Simulation summary

According to TPSS, BaNiRhGe2 [I-4m2] has a mean atomic volume of 20.3 Å³/atom. At the r2SCAN level, intermetallic TiTaWAl [P4mm, tetragonal] shows a mean atomic volume of 16.4 Å³/atom. According to r2SCAN, the potassium indium iodide K3InI4 [I4/mmm, tetragonal] ([100] axis strained uniaxially by +2%) has a mean atomic volume of 44.8 Å³/atom. According to r2SCAN-L, intermetallic NbPtAg4 [F-43m, cubic] has a mean atomic volume of 17.5 Å³/atom. At the HSE06 level, ZrHfCa2SbP3 [Pm, monoclinic] (+0.5% (001) biaxial strain) shows a mean atomic volume of 22.8 Å³/atom. According to PBEsol, the barium lead zirconium oxide BaPbZr2O6 [Imm2, orthorhombic] has a mean atomic volume of 14.5 Å³/atom. Experimentally, TlI (Pm-3m) has a volume of 36.99 Å³/atom (diffraction). According to PBEsol+SOC, NaCl-type thallium iodide has a mean atomic volume of 40.4 Å³/atom. According to PET-OMat-S (machine-learned potential), intermetallic NbPd2 [I4/mmm, tetragonal] has a mean atomic volume of 16.2 Å³/atom. According to TM, PdAuNi2Sn8 [I4/mmm] has a mean atomic volume of 21.4 Å³/atom. According to MACE-MPA-0 (machine-learned potential), the copper cadmium aluminum sulfide CuCdAlS3 [Cm, monoclinic] (-1% (001) biaxial strain) has a mean atomic volume of 20.9 Å³/atom. According to HISS, the barium gold indium sulfide BaAu2InS4 [I222, orthorhombic] has a mean atomic volume of 24.6 Å³/atom. As measured, unstrained Sb2Se2Te (R3m) has a volume of 28.79 Å³/atom (diffraction). At the SevenNet-l3i5+D3(BJ) (machine-learned potential) level, Sb2Se2Te [R3m] (+1.2% uniaxial strain along [1-100]) shows a mean atomic volume of 27.7 Å³/atom. At the PBEsol level, TlKTeSe4 [Cm, monoclinic] shows a mean atomic volume of 28.6 Å³/atom. At the LAK level, GeSi5C2 [Pmm2, orthorhombic] shows a mean atomic volume of 15.2 Å³/atom. According to revTPSS, intermetallic Zr4RuRh [P4/mmm, tetragonal] has a mean atomic volume of 18.8 Å³/atom. At the PBEsol level, the cesium silver chloride Cs2AgCl [P4/mmm, tetragonal] shows a mean atomic volume of 36.8 Å³/atom. According to SG4, intermetallic Hf3Ru2Au [P4/mmm, tetragonal] has a mean atomic volume of 17.3 Å³/atom. At the HSE06 level, AuAgIr2Lu4C2 [I4/mmm, tetragonal] shows a mean atomic volume of 18.3 Å³/atom. In the lab, unstrained MoPt2 (Immm) shows a volume of 14.77 Å³/atom (diffraction). According to PET-OMAD-S (machine-learned potential), MoPt2 [Immm] (-3% uniaxial strain along [010]) has a mean atomic volume of 14.8 Å³/atom. According to r2SCAN, ZnSnBr6 [R-3] has a mean atomic volume of 28.2 Å³/atom. According to HSE06, the magnesium cadmium telluride MgCd3Te4 [P3m1, trigonal] ([1-100] axis strained uniaxially by +2%) has a mean atomic volume of 35.2 Å³/atom. According to optB88-vdW, the hafnium titanium niobium selenide HfTiNb2Se8 [C2/m, monoclinic] has a mean atomic volume of 23.5 Å³/atom. At the HISS level, InGa3AsBi3 [Amm2] shows a mean atomic volume of 30.3 Å³/atom. According to PBEsol, the copper lead arsenide CuPb2As3 [Cc, monoclinic] (+3% (010) biaxial strain) has a mean atomic volume of 27.9 Å³/atom. According to HSE06, intermetallic SrMgAg2Zn2 [P-3m1, trigonal] has a mean atomic volume of 22.4 Å³/atom. According to HSE06, the magnesium zirconium titanium nitride Mg3Zr2TiN6 [C2/m, monoclinic] has a mean atomic volume of 10.8 Å³/atom. At the r2SCAN level, intermetallic Zr2InAl [P4/mmm, tetragonal] shows a mean atomic volume of 20.6 Å³/atom. In experiments on MgTe (P63mc), the volume is 32.42 Å³/atom (diffraction). According to PBEsol, MgTe (magnesium telluride) [P3m1, trigonal] has a mean atomic volume of 33.4 Å³/atom. According to LDA, CdPbBr2I2 [C2/m, monoclinic] has a mean atomic volume of 33.3 Å³/atom. At the PET-MAD-S 1.6 (machine-learned potential) level, RbSbTe2 [R3m] shows a mean atomic volume of 38.0 Å³/atom. At the r2SCAN level, Al2S2Se [Cc, monoclinic] (remark: doubtful: two programs disagree under PBEsol) shows a mean atomic volume of 23.3 Å³/atom. At the r2SCAN level, RhPt5 [Cmmm] shows a mean atomic volume of 15.0 Å³/atom.